Calculated properties

When BiPdPtO6 (P-31c) is calculated with r²SCAN, the volume is 12.4 Å³/atom.
When CaLa6Zn5 (Cmmm) is calculated with r²SCAN, the volume is 27.8 Å³/atom.
When Li2PbSnCl6 (R3) is calculated with r2SCAN+rVV10, the volume is 23.7 Å³/atom.
We ran r2SCAN+rVV10 on Au2In2SeS3 (C2) and found that its volume is 24.6 Å³/atom.
When Sr3ZnO (Pm-3m) is calculated with r2SCAN+rVV10, the volume is 27.1 Å³/atom.
When Na2PbMgF6 (R3) is calculated with r²SCAN, the volume is 14.1 Å³/atom.
We ran r²SCAN on NaCoNbSe3 (P21/m) and found that its volume is 20.9 Å³/atom.
When V6IrSn (Pm-3) is calculated with r²SCAN, the volume is 14.2 Å³/atom.
We ran r²SCAN on Ca6MgCu2 (Immm) and found that its volume is 31.2 Å³/atom.
We ran r2SCAN+rVV10 on Rb3Sr2PaS6 (C2/m) and found that its volume is 29.6 Å³/atom.
When trizinc diarsenate (Zn3(AsO4)2) (P21/c) is calculated with r²SCAN, the volume is 12.3 Å³/atom. In the lab, Zn3(AsO4)2 (P21/c) shows a volume of 11.87 Å³/atom (diffraction).
When LaMgIn4O8 (R3m) is calculated with r²SCAN, the volume is 14.2 Å³/atom.
We ran r²SCAN on Sc3P2S (Immm) and found that its volume is 18.4 Å³/atom.
We ran r²SCAN on NiSn4 (Ccce) and found that its volume is 22.8 Å³/atom.
When CaLaAu (P-62m) is calculated with r²SCAN, the volume is 29.4 Å³/atom.
When IrNb3(PO4)6 (R3) is calculated with r²SCAN, the volume is 14.0 Å³/atom.
We ran r2SCAN+U on FrFe(SO4)2 (P-3) and found that its volume is 15.8 Å³/atom.
When FeAuSb4 (P21/c) is calculated with r²SCAN, the volume is 23.1 Å³/atom.
We ran r²SCAN on CaIrPt (Imma) and found that its volume is 18.2 Å³/atom.
When SrPdPtGe2 (I-4m2) is calculated with r²SCAN, the volume is 20.0 Å³/atom.
We ran r²SCAN on Rb2Al2Si3O10 (Fdd2) and found that its volume is 15.4 Å³/atom.
We ran r2SCAN+rVV10 on LiAm2Br6 (C2/m) and found that its volume is 31.8 Å³/atom.
We ran r²SCAN on MnPd12In3 (P4/mmm) and found that its volume is 15.7 Å³/atom.
We ran r²SCAN on Ti3NbMo (C2/m) and found that its volume is 16.9 Å³/atom.